Computed values

With PET-OMAD-S (machine-learned potential), we obtain for Sn3Cd3STe5 in Cm (remark: without LO-TO splitting) a highest Γ-point phonon frequency of 186 cm^-1.

With WC, we obtain for tetragonal LaGd2SnO in P4/mmm, #123 (remark: not the ground state) a density of states N(E) averaged over approximately E_F ± 0.2 eV of 1.245 states/eV per atom, a DOS spin polarization near E_F of -25.98 % and a highest spin magnetic moment among all atomic sites of 6.932 Bohr magnetons.

With DFT (r2SCAN), we obtain for Ga4N2PAs in P3m1 (P3m1 order with 30% unlike pairs) a ΔE_f of -0.3 eV/atom.

Calculations on hexagonal MnNi6Cd in P-6m2, #187 with DFT (r2SCAN) yield a mass per unit volume of 8.972 g/cc, a nearest-neighbor distance averaged over all atoms of 2.502 Å, an a-axis lattice constant of 5.177 Å, a c-axis lattice parameter of 4.143 Å and a ⟨d_NN⟩ (Cd site, 12-fold coordination) of 2.598 Å.

With hybrid DFT (HSE06), we obtain for ZrTiO4 in P-421m a calculated band gap of 3.9 eV. Measurements on ZrTiO4 (alloy, Pbcn) find a band gap of 3.65 eV (diffuse reflectance at room temperature).

Calculations on Mg6Te5Se in C2/m (-3.6% uniaxial strain along [010], other dimensions held) with hybrid DFT (HSE06) yield an electron band mass of 0.23 m_e.

With hybrid DFT (HSE06), we obtain for cubic YB12 (yttrium dodecaboride) in Fm-3m, #225 a density of states N(E) averaged over approximately E_F ± 0.4 eV of 0.066 states/eV per atom.

Calculations on Ge2Te3 in P-31m (+1% uniaxial strain along [0001]) with r2SCAN+rVV10 yield an a-axis lattice constant of 6.935 Å, a c-axis lattice parameter of 7.146 Å, a mass per unit volume of 5.893 g/cc, a nearest-neighbor distance averaged over all atoms of 2.617 Å, a shortest Ge nearest-neighbour distance of 2.416 Å and a distance from Ge to its farthest first-shell neighbor of 2.932 Å.